We ran r²SCAN+rVV10 on La4SbSe3 [I4/mmm] and found that its B0 is 70 GPa.

When Si2Te [Cmcm] is calculated with r²SCAN+D4, the B0 is 35 GPa.

We ran r²SCAN+U on Zn2V4O9 [C2/c] and found that its B0 is 102 GPa.

When arupite (Ni3(PO4)2·8H2O) is calculated with r²SCAN+U+rVV10, the B0 is 58 GPa.

When TiO [Fm-3m] is calculated with DFT-r2SCAN, the B0 is 186 GPa.

We ran DFT-r2SCAN on ZrFe4Al8 [I4/mmm] and found that its B0 is 128 GPa.

When Na5Ni9O16 [P2/m] is calculated with DFT-r2SCAN, the B0 is 138 GPa.

When TaSiAs [P4/nmm] is calculated with DFT-r2SCAN, the B0 is 169 GPa.

We ran DFT-r2SCAN on gamma-CaSO4 [P6_222] and found that its B0 is 66 GPa. Experiment gives CaSO4 (anhydrite, Cmcm) a bulk modulus of 54.9 GPa (single crystal, 298 K, adiabatic).

We ran r²SCAN+rVV10 on NaSbI4 [C2/m] and found that its B0 is 13 GPa.

We ran DFT-r2SCAN on Sc12Co6Te [Im-3] and found that its B0 is 77 GPa.

When SrPb2SnTe4 [R-3m] is calculated with DFT-r2SCAN, the B0 is 41 GPa.

When SnGeTe2 [R-3m] is calculated with r²SCAN+rVV10, the B0 is 50 GPa.

We ran DFT-r2SCAN on Mn2Sn3O8 [P6_3mc] and found that its B0 is 128 GPa.

When BaTe3 [P-421m] is calculated with r²SCAN+rVV10, the B0 is 29 GPa.

When FeCo4Al [P3m1] is calculated with DFT-r2SCAN, the B0 is 187 GPa.

When Dy3NiGaSe7 [P6_3] is calculated with DFT-r2SCAN, the B0 is 58 GPa.

We ran DFT-r2SCAN on Tl [P63/mmc] (no spin) and found that its B0 is 32 GPa. Experiment gives Tl (P63/mmc) a bulk modulus of 35.9 GPa (298 K, isothermal).

We ran DFT-r2SCAN on CaLaCoNbO6 [P2_1] and found that its B0 is 158 GPa.

We ran DFT-r2SCAN on Ca3Si8P14 [P2_1/c] and found that its B0 is 55 GPa.

When ScTi2N3 [P-3m1] is calculated with DFT-r2SCAN, the B0 is 267 GPa.

We ran DFT-PBEsol on PbZrO4 [I41/a] and found that its B0 is 170 GPa.

We ran r²SCAN+rVV10 on BaSiTe3 [P-1] and found that its B0 is 19 GPa.

We ran DFT-r2SCAN on Gd2ZrO5 [Cmcm] and found that its B0 is 145 GPa.

When YSb3Te6 [P2_1/m] is calculated with r²SCAN+rVV10, the B0 is 29 GPa.

We ran DFT-r2SCAN on Er3Fe2Si3 [Cmcm] and found that its B0 is 99 GPa.

We ran DFT-r2SCAN on HfAuGa [P-6m2] and found that its B0 is 146 GPa.

When Li2Sn(OH)6 [P-31m] is calculated with DFT-r2SCAN, the B0 is 37 GPa.

We ran DFT-r2SCAN on BeAl2SiN4 [I-4] and found that its B0 is 222 GPa.

When SrBe2N2 [I4/mcm] is calculated with r²SCAN+rVV10, the B0 is 115 GPa.

We ran DFT-r2SCAN on matlockite-type BaClF [P4/nmm] and found that its B0 is 47 GPa. Experiment gives it a bulk modulus of 44 GPa (single crystal, 298 K, ultrasonic pulse echo and Brillouin scattering).

We ran DFT-r2SCAN on MnFe2Co3 [P4/mmm] and found that its B0 is 206 GPa.